First-principles data

Within optB86b-vdW, C6H10O6 (space group C2, No. 5) (pressurized to 6 GPa) (remark: doubtful) is found to have a CBM effective mass of 5.73 m₀. NaLiNb2Te4 (space group P-3m1) was studied in r2SCAN, where its θ_D^el equals 265.9 K. Within HSE12s, WMo7 (space group Fm-3m, No. 225) is found to have a calculated energy gap of 0.00 eV. SrCaPt6Al4 (space group P6/mmm, No. 191) was studied in PET-MAD-S 1.6 (machine-learned potential), where its incompressibility equals 129 GPa. Within SevenNet-0 (machine-learned potential), PtHgF6 (space group R-3, No. 148) ([0001] axis strained uniaxially by -1.6%) is found to have an energy difference ΔE with respect to the unstrained lattice of 0.279 meV/atom and a uniaxial stress (tension positive) of -0.349 GPa. Within TM, FePd6Au (space group P4/mmm, No. 123) is found to have a density of states within about 0.2 eV of the Fermi energy of 0.906 states/eV per atom, a spin polarisation near the Fermi level of -32.48 % and a largest atomic spin magnetic moment of 3.302 Bohr magnetons. Within PBEsol, Li7TaO6 (space group R3, No. 146) (remark: doubtful: two programs disagree under PBEsol) is found to have a CBM effective mass of 2.40 m₀. Within SevenNet-0 (machine-learned potential), MnCo3Pt2Ni2 (space group P-4m2, No. 115) (pressurized to 16 GPa) is found to have a cell volume per atom of 11.4 Å³/atom. UCo2Ge2 (space group I4/mmm, No. 139) (+2.4% (001) biaxial strain) was studied in SevenNet-l3i5 (machine-learned potential), where its lowest zone-center optical phonon frequency (negative if imaginary) equals -29.13 1/cm. MgGa6Al (space group P4/mmm, No. 123) (pressurized to 10 GPa) was studied in r2SCAN, where its cell volume per atom equals 15.5 Å³/atom. Within PBE0, Ga3Al3P4N2 (space group P3m1, No. 156) is found to have a calculated smallest direct gap of 1.385 eV. ScSiO (space group R-3m, No. 166) was studied in evGW0@PBEsol, where its E_onset (α = 10 μm⁻¹) equals 2.035 eV, its spectral reflectance at 589 nm equals 39.16 %, its index of refraction at 589 nm equals 4.218, its extinction coefficient at 589 nm equals 0.710, its index of refraction at 193 nm equals 1.741 and its extinction coefficient at 193 nm equals 1.859. CsLiZrF6 (space group P312, No. 149) (-1.5% (0001) biaxial strain) was studied in r2SCAN, where its cell volume per atom equals 18.2 Å³/atom. NbMoAl6 (space group P4/mmm, No. 123) ([001] axis strained uniaxially by -1.5%) was studied in HSEsol, where its density of states within about 0.2 eV of the Fermi energy equals 0.312 states/eV per atom, its energy difference ΔE with respect to the unstrained lattice equals 3.349 meV/atom and its uniaxial stress (tension positive) equals -4.595 GPa. Within MACE-MPA-0+D3(BJ) (machine-learned potential), TiNBr (space group R-3m, No. 166) (fixed ZrNBr cell) (remark: doubtful: the result may have an error that comes from the set-up or the analysis) is found to have a single-crystal elastic constant C13 of 4.27 GPa. ScAg2SbS4 (space group P2/m) was studied in HSE06, where its calculated energy gap equals 0.96 eV. Within PET-OMat-S (machine-learned potential), CsRbPdC2 (space group P3m1, No. 156) is found to have a single-crystal elastic constant C44 of 3.91 GPa and a Poisson's ratio (Hill) of 0.323. Ge2Si3C7 (space group Amm2, No. 38) (pressurized to 1 GPa) was studied in r²SCAN+rVV10 (remark: doubtful: the result may have an error that comes from the set-up or the analysis), where its distance from germanium to the furthest atom in its first coordination sphere equals 1.855 Å. Within r2SCAN, LiTaS3 (space group Pnma) (+1% biaxial strain in the (010) plane) is found to have a distance from lithium to the furthest atom in its first coordination sphere of 2.512 Å. Pb2FeTaO6 (space group Pmm2, No. 25) was studied in PBEsol (remark: not the ground state), where its cell volume per atom equals 12.6 Å³/atom. Within OFR2, USi3 (space group Pm-3m, No. 221) (+1% (001) biaxial strain) is found to have a cell volume per atom of 16.1 Å³/atom. In the lab, unstrained USi3 (Pm-3m) shows a volume of 16.44 Å³/atom (diffraction). Within HSE06+BSE, C4H12F4O2Se2Sn2 (space group P-1, No. 2) ([100] axis strained uniaxially by +2.4%) is found to have an electron–hole binding energy of the lowest direct excitonic state of 1.665 eV, a lowest bright exciton energy of 3.381 eV and a refractive index at λ = 589 nm from the Bethe–Salpeter equation of 1.919. OsP6O12 (space group R-3, No. 148) was studied in MACE-MPA-0 (machine-learned potential) (remark: doubtful: it includes the strain energy of another functional's geometry), where its formation energy from the elements equals -1.56 eV atom⁻¹. AlGaN2 (space group P3m1, No. 156) ([0001] axis strained uniaxially by +2.4%) was studied in PBEsol, where its total (electronic + ionic) dielectric constant equals 9.6. Within PBEsol+SOC, Ti3Cu4 (space group I4/mmm, No. 139) is found to have a net spin moment of 0.06 μ_B/atom. Ti2RhNi8 (space group C2/m) was studied in PBEsol (remark: without LO-TO splitting), where its highest Γ-point phonon frequency equals 279 1/cm. Within r2SCAN, SrNbPO2 (space group P4/mmm, No. 123) is found to have a density of states within about 0.2 eV of the Fermi energy of 0.080 states/eV per atom. Within LDA, a two-dimensional (2D) nanosheet of Sn2SeTe (biaxial strain ε_∥ = -1%) is found to have a conduction band minimum below the vacuum level of 3.73 eV. Within r2SCAN, Cu3AgNb4O12 (space group P1, No. 1) (pressurized to 5 GPa) is found to have a distance from oxygen to the furthest atom in its first coordination sphere of 2.220 Å and a volumetric strain of -2.611 %. Within revTPSS, YRu3AlAs (space group P-6m2, No. 187) (remark: doubtful) is found to have a density of states within about 0.2 eV of the Fermi energy of 0.877 states/eV per atom. Within PBEsol, NbMnAs (space group P-62m, No. 189) (remark: not the ground state) is found to have a formation energy from the elements of -0.48 eV atom⁻¹. Within PBEsol, CrWFe10 (space group Cm) is found to have a density of states within about 0.4 eV of the Fermi energy of 1.292 states/eV per atom.